When KTlAl2H8 (space group Cmmm) is calculated with GGA-PBEsol, the mean atomic volume is 11.2 Å^3/atom.

We ran GFN1-xTB (tight binding) on Si$_{7}$Ge (space group P$\bar{4}$3m, #215) and found that its mean atomic volume is 22.3 Å^3/atom.

When CuSe (space group Fm$\bar{3}$m, #225) is calculated with DFT-LDA, the mean atomic volume is 15.5 Å^3/atom. When CuSe (P63/mmc) is measured, the volume is 19.31 Å³/atom (diffraction).

We ran PBE+D3(BJ) on WTaS$_{3}$Se (space group P3m1, #156) (+1% (0001) biaxial strain) and found that its mean atomic volume is 19.0 Å^3/atom.

We ran EAM (force field) on Ni$_{3}$Pt$_{3}$Fe$_{2}$ (space group Cmmm, #65) (uniaxial strain ε = -1.5% along [010]) and found that its mean atomic volume is 12.1 Å^3/atom.

We ran SevenNet-0 (machine-learned potential) on Ti$_{2}$PbBaO$_{6}$ (space group Pmm2, #25) (remark: doubtful: it relaxed to a cell whose proportions differ from the given one's by over 8%) and found that its mean atomic volume is 14.1 Å^3/atom.

When GeSi$_{9}$ (space group I$\bar{4}$, #82) is calculated with GFN1-xTB (tight binding), the mean atomic volume is 22.2 Å^3/atom.

When AlRuAuNi (space group Pmmm, #47) (at p = 9 GPa) is calculated with MACE-MPA-0 (machine-learned potential) (remark: doubtful: it relaxed to a cell whose proportions differ from the given one's by over 8%), the mean atomic volume is 13.3 Å^3/atom.

We ran MACE-MPA-0 (machine-learned potential) on InAlO3 (space group R3c) and found that its mean atomic volume is 10.6 Å^3/atom.

We ran GGA-PBEsol on K4AgAuBi2 (space group C2/m) and found that its mean atomic volume is 34.4 Å^3/atom.

We ran MACE-MPA-0 (machine-learned potential) on SiGe (space group Pm, #6) (uniaxial strain ε = -2% along [001]) and found that its mean atomic volume is 21.5 Å^3/atom.

When Mg2LaTe3F (space group P-6m2) (+0.8% biaxial strain in the (0001) plane) is calculated with GGA-PBEsol, the mean atomic volume is 25.0 Å^3/atom.

We ran GGA-PBEsol on monoclinic GaInO$_{3}$ (space group C2/m, #12) and found that its mean atomic volume is 12.4 Å^3/atom. Experimentally, GaInO3 (P63/mmc) has a volume of 11.42 Å³/atom (diffraction).

When VTiSi$_{4}$ (space group F222, #22) (at p = 1.5 GPa) is calculated with MACE-MPA-0 (machine-learned potential), the mean atomic volume is 13.1 Å^3/atom.

When Al2SeS (space group P-6m2) is calculated with PET-MAD-S 1.6+D3(BJ) (machine-learned potential), the mean atomic volume is 23.4 Å^3/atom.

We ran GGA-PBE on Al$_{3}$CuPt (space group P3m1, #156) (+1% (0001) biaxial strain) and found that its mean atomic volume is 16.0 Å^3/atom.

When anatase HfO$_{2}$ (space group I4$_{1}$/amd, #141) is calculated with DFT-LDA, the mean atomic volume is 13.5 Å^3/atom. Measurements on HfO2 (P21/c) find a volume of 11.53 Å³/atom (diffraction).

We ran r2SCAN meta-GGA on W5Nb (space group Cmmm) and found that its mean atomic volume is 16.2 Å^3/atom.

We ran GFN1-xTB (tight binding) on Ti$_{2}$SeS (space group Imm2, #44) and found that its mean atomic volume is 16.8 Å^3/atom.

When AlCr$_{4}$CuTe$_{8}$ (space group F$\bar{4}$3m, #216) (uniaxial strain ε = +1.2% along [110]) is calculated with GGA-PBE, the mean atomic volume is 26.4 Å^3/atom.

We ran GGA-PBEsol on SnBaO$_{2}$ (space group P4mm, #99) and found that its mean atomic volume is 17.9 Å^3/atom.

We ran GGA-PBE on Sn$_{2}$NiCu$_{2}$Ag$_{3}$ (space group Pm, #6) (-0.75% (001) biaxial strain) and found that its mean atomic volume is 16.7 Å^3/atom.

We ran rSCAN on LiInO (space group P4/mmm, #123) (+3% (110) biaxial strain) and found that its mean atomic volume is 13.6 Å^3/atom.

When B2 CoFe (space group Pm-3m) is calculated with GGA-PBEsol, the mean atomic volume is 11.0 Å^3/atom. Experiment gives it a volume of 11.66 Å³/atom (diffraction).